CaZn2P2 (space group P-3m1), ε_[0001] = -2%, uniaxial by PBEsol → mean atomic volume 18.3 Å³/atom; vs measured: unstrained CaZn2P2 (P-3m1): volume 19.31 Å³/atom (diffraction)